CoSi2O5 (space group P21) was studied in r2SCAN+U, where its largest atomic moment equals 2.53 μB, its magnetisation equals 0.00 T and its lead of parallel spins over the best other order equals -16 meV per magnetic atom.
Within r2SCAN, CuNiF4 (space group I41md) is found to have a largest atomic moment of 1.69 μB, a magnetisation of 0.00 T and a lead of parallel spins over the best other order of -30 meV per magnetic atom.
Within PBE, L10 iron palladium is found to have a largest atomic moment of 3.00 μB, a magnetisation of 1.38 T, a size of the spin polarisation at Fermi level of 60 % and a lead of parallel spins over the best other order of 79 meV per magnetic atom. Experiment gives it an ordered moment of 3.01 μB (for Fe, extrapolated from room temperature to 0 K, by neutron diffraction). Experiment gives FePd (L1_0, P4/mmm) a saturation magnetisation of 1.382 T (298 K).
Within r2SCAN+U, K3Cr4F12 (space group Pmm2) is found to have a largest atomic moment of 3.17 μB, a magnetisation of 0.64 T and a lead of parallel spins over the best other order of 7.8 meV per magnetic atom.
Within r2SCAN, VCoPt (space group Imm2) is found to have a largest atomic moment of 1.64 μB, a magnetisation of 0.00 T, a size of the spin polarisation at Fermi level of 0.0 % and a lead of parallel spins over the best other order of -22 meV per magnetic atom.
Within r2SCAN, ReCo2 (space group Fd-3m) is found to have a largest atomic moment of 1.96 μB, a magnetisation of 1.26 T, a size of the spin polarisation at Fermi level of 59 % and a lead of parallel spins over the best other order of 126.7 meV per magnetic atom.
Sr5Mn3O8 (space group F222) was studied in r2SCAN+U (remark: the magnetic order is undecided), where its largest atomic moment equals 4.28 μB, its magnetisation equals 0.25 T and its lead of parallel spins over the best other order equals -5 meV per magnetic atom.
Within r2SCAN+U, CoMn4Cr3F20 (space group P-1) is found to have a largest atomic moment of 4.17 μB, a magnetisation of 0.81 T and a lead of parallel spins over the best other order of -16 meV per magnetic atom.
Within r2SCAN+D4, V2Pt3 (space group I4/mmm) is found to have a largest atomic moment of 0.98 μB, a magnetisation of 0.00 T and a size of the spin polarisation at Fermi level of 0.0 %.
Sr3CrRh2O9 (space group P4/mmm) was studied in r2SCAN (remark: the magnetic order is undecided), where its largest atomic moment equals 1.69 μB, its magnetisation equals 0.03 T, its size of the spin polarisation at Fermi level equals 87 % and its lead of parallel spins over the best other order equals -24 meV per magnetic atom.
RbCrF3 (space group Pm-3m) was studied in r2SCAN, where its largest atomic moment equals 3.28 μB, its magnetisation equals 0.64 T, its size of the spin polarisation at Fermi level equals 100 % and its lead of parallel spins over the best other order equals 70 meV per magnetic atom.
LiAgMnS2 (space group Fdd2) was studied in r2SCAN, where its largest atomic moment equals 4.10 μB, its magnetisation equals 0.00 T and its lead of parallel spins over the best other order equals -115 meV per magnetic atom.
Within r2SCAN, Sc2Zr3Sb4 (space group P63/mcm) is found to have a largest atomic moment of 0.20 μB, a magnetisation of 0.03 T, a size of the spin polarisation at Fermi level of 4 % and a lead of parallel spins over the best other order of 0.0 meV per magnetic atom.
Within r2SCAN, RbNiO2 (space group I-42d) is found to have a largest atomic moment of 1.64 μB, a magnetisation of 0.00 T and a lead of parallel spins over the best other order of -237 meV per magnetic atom.
Within r2SCAN, NiPt5Cu (space group Amm2) is found to have a largest atomic moment of 1.00 μB, a magnetisation of 0.16 T, a size of the spin polarisation at Fermi level of 19 % and a lead of parallel spins over the best other order of 1 meV per magnetic atom.
Within r2SCAN+U, Li5Fe3O8 (space group C2) is found to have a largest atomic moment of 3.95 μB, a magnetisation of 0.25 T and a lead of parallel spins over the best other order of -22 meV per magnetic atom.
MnAlSi (space group Fdd2) was studied in r2SCAN, where its largest atomic moment equals 1.69 μB, its magnetisation equals 0.00 T and its lead of parallel spins over the best other order equals -247 meV per magnetic atom.
LaRe4Sb12 (space group Im-3) was studied in r2SCAN, where its largest atomic moment equals 0.52 μB, its magnetisation equals 0.09 T, its size of the spin polarisation at Fermi level equals 5 % and its lead of parallel spins over the best other order equals 19 meV per magnetic atom.
Mn4Rh3Te4 (space group I-42m) was studied in r2SCAN+rVV10, where its largest atomic moment equals 4.12 μB, its magnetisation equals 0.90 T, its size of the spin polarisation at Fermi level equals 84 % and its lead of parallel spins over the best other order equals 62.1 meV per magnetic atom.
Within r2SCAN+U, FeV3O9 (space group P6/mcc) is found to have a largest atomic moment of 4.02 μB, a magnetisation of 0.00 T and a lead of parallel spins over the best other order of -2 meV per magnetic atom.
K2NaPuF8 (space group I4/mmm) was studied in r2SCAN (remark: the magnetic order is undecided), where its largest atomic moment equals 2.76 μB, its magnetisation equals 0.19 T and its lead of parallel spins over the best other order equals 0.0 meV per magnetic atom.
Within r2SCAN, Cs4NiAl3O8 (space group P-4) is found to have a largest atomic moment of 1.93 μB, a magnetisation of 0.00 T and a lead of parallel spins over the best other order of -5.5 meV per magnetic atom.
Within r2SCAN+U, LiCoNbVO6 (space group P1) is found to have a largest atomic moment of 2.56 μB, a magnetisation of 0.23 T and a lead of parallel spins over the best other order of -8 meV per magnetic atom.
Within r2SCAN+U, Li3Fe5Mo2O10 (space group P-1) is found to have a largest atomic moment of 3.97 μB, a magnetisation of 0.00 T and a lead of parallel spins over the best other order of -40 meV per magnetic atom.
Mn3CrO6 (space group C2/m) was studied in r2SCAN+U (remark: the magnetic order is undecided), where its largest atomic moment equals 3.97 μB, its magnetisation equals 0.58 T and its lead of parallel spins over the best other order equals -1 meV per magnetic atom.
Within PBE, Eu2CoGa7 (space group Amm2) is found to have a largest atomic moment of 6.71 μB, a magnetisation of 0.01 T, a size of the spin polarisation at Fermi level of 6 % and a lead of parallel spins over the best other order of -10 meV per magnetic atom.
Cs2RbAgF6 (space group Fm-3m) was studied in r2SCANh, where its largest atomic moment equals 1.01 μB and its magnetisation equals 0.00 T.
skutterudite CeRu4Sb12 was studied in r2SCAN, where its largest atomic moment equals 1.04 μB, its magnetisation equals 0.00 T, its size of the spin polarisation at Fermi level equals 0.0 % and its lead of parallel spins over the best other order equals -11 meV per magnetic atom.
LaMnSnF (space group P4/nmm) was studied in r2SCAN+rVV10, where its largest atomic moment equals 4.05 μB, its magnetisation equals 0.00 T, its size of the spin polarisation at Fermi level equals 0.0 % and its lead of parallel spins over the best other order equals -220 meV per magnetic atom.
Within PBE, Cu2Cr2B2O11 (space group C2/m) is found to have a largest atomic moment of 0.39 μB, a magnetisation of 0.00 T and a lead of parallel spins over the best other order of -26 meV per magnetic atom.
Within r2SCAN, La2ScMoO6 (space group P21/c) is found to have a largest atomic moment of 1.58 μB and a lead of parallel spins over the best other order of -14.7 meV per magnetic atom.
Mn2BeB2 (space group I41/amd) was studied in r2SCAN, where its largest atomic moment equals 2.03 μB, its magnetisation equals 0.00 T, its size of the spin polarisation at Fermi level equals 0.0 % and its lead of parallel spins over the best other order equals -74 meV per magnetic atom.